Task: estimate the SG4 result for Zn3V2NbTi6 in Cmmm, orthorhombic.
Answer: density of states within about 0.4 eV of the Fermi level 1.344 states/eV per atom and energy of mixing from Ti2VZn and Ti2NbZn in the P4/mmm structure 8.779 meV/atom

Q: What does rev-vdW-DF2 give for SrTlFCl2 in P21/m, monoclinic (remark: doubtful)?
A: The hole mass (harmonic mean over directions) is 2.080 m_e.

Task: estimate the HSE06 result for HgRb2GeSe4 in I-42m, tetragonal.
Answer: formation energy -0.79 eV/atom

Q: What does LDA give for cubic BaZrO3 in Pm-3m?
A: The mean electronic relative permittivity is 4.918, the long-wavelength refractive index (mean over directions) is 2.218 and the birefringence (extraordinary less ordinary index) is 0.000.
In experiments on it, the electronic permittivity is 4.

Q: What does r²SCAN+rVV10+SOC give for Hf2S2SeTe in P3m1, trigonal?
A: The volume is 25.0 Å³/atom.

Task: estimate the PBEsol result for lutetium oxyorthosilicate in I41/amd, tetragonal.
Answer: calculated band gap 3.10 eV
In experiments on Lu2SiO5 (C2/c), the optical gap is 6.6 eV (8 K).

Task: estimate the MACE-MPA-0+D3(BJ) (machine-learned potential) result for PbThRb2S4 in P2/m, monoclinic.
Answer: volume 29.7 Å³/atom

Task: estimate the PBEsol result for CrNb5 in Cmmm, orthorhombic.
Answer: volume 16.5 Å³/atom

Q: What does HSE06 give for Al3GaAs2PSb in Cm, monoclinic?
A: The calculated band gap is 1.22 eV.

Q: What does PBEsol give for Ga2AgKS4 in I-42m, tetragonal?
A: The mean electron effective mass is 0.19 m_e.

Task: estimate the HSE06 result for TiMg6O8 in Fm-3m, cubic.
Answer: calculated smallest direct gap 5.591 eV

Q: What does PBEsol give for Au4Ag2ZnCd in I4/mmm?
A: The lowest optical phonon at the zone centre (negative if imaginary) is 56.54 cm⁻¹.